Crystal & Symmetry & System & Method & Remark & Calculated bandgap energy [eV] & observed \\
\hline
rock salt CaSe & - & - & GW (G₀W₀@PBE) & - & 3.78 & band gap = 3.85 eV (NaCl structure, 2 K, indirect, X-Gamma) \\
HfMoSe₁₀ (hafnium molybdenum selenide) & - & 2D form & LDA & - & 0.00 & - \\
CuInGeS₄ & I4̄ & (001) biaxial strain, ε = -1.2% & PBE & - & 1.07 & - \\
Mg₄SnSiO₈ & P3m1 & lattice fixed to that of Mg₄GeSiO₈ & HSE06 & - & 5.02 & - \\
ordered WS₀.₅Se₁.₅ & P3m1 & - & vdW-DF-cx & - & 0.83 & - \\
FeCl₂ (iron chloride) & Pnn2 & - & PBEsol & - & 0.00 & - \\
YTaO₄ (yttrium tantalum oxide) & P4̄m2 & - & LDA & - & 2.27 & YTaO4 (P2/c): optical gap = 5.1 eV (at an unstated temperature, from absorption and luminescence, on a powder) \\
ordered AlP₀.₆As₀.₄ & I4̄m2 & - & LDA & - & 1.36 & - \\
germanane (GeH) & P3̄m1 & - & GW (G₀W₀@PBE) & - & 1.97 & - \\
ScCu₂InO₄ (scandium copper indium oxide) & C2/m & - & r2SCAN0 & - & 3.52 & - \\
Ga₂AlAs₃ (gallium aluminum arsenide) & Cm & - & PBEsol & - & 0.44 & - \\
CoNi₃Si₈ (cobalt nickel silicide) & Pmmm & applied [001]–[100] shear of +3.38% & RPBE & - & 0.00 & - \\
Ti₂CS₂ & I4/mmm & (001) biaxial strain, ε = +1% & PBE+D3(BJ) & - & 0.00 & - \\
GeSi₅C₆ & Cm & - & GLLB-SC & - & 2.48 & - \\
intermetallic Nb₂TiRe & P2/m & (001) in-plane biaxial strain of +2.4%, no out-of-plane cell relaxation & PBEsol & - & 0.00 & - \\
TiSi₃O₈ & P4̄m2 & - & B3LYP & - & 6.28 & - \\
intermetallic GdGa & Cmcm & (001) biaxial strain, ε = +0.5% & PBEsol & - & 0.00 & - \\
AlB3P4 & P-43m & - & PBE0 & - & 2.59 & - \\
intermetallic Mn₆IrNi & P6̄m2 & - & PBE & - & 0.00 & - \\
ZrPtS₄ (zirconium platinum sulfide) & - & 2D form, ε = +1.6% along the shortest lattice translation, zero transverse strain & revPBE & - & 0.80 & - \\
CuAu-ordered In₀.₅Ga₀.₅P & P4̄m2 & - & LDA & - & 0.94 & In0.5Ga0.5P (alloy, F-43m): band gap = 1.9 eV (295 K) \\
KLaZr₂Se₆ (potassium lanthanum zirconium selenide) & P4/mmm & under 6 GPa pressure & HSE06 & doubtful: the step to a band edge, which was taken from another method's bands, may not hold here & 0.25 & - \\
BaMgC₂O₆ & R3̄m & (101̄0) biaxial strain, ε = +2.25% & r2SCAN & - & 4.65 & - \\
BaCaOS & R3m & - & revTPSS & - & 2.21 & - \\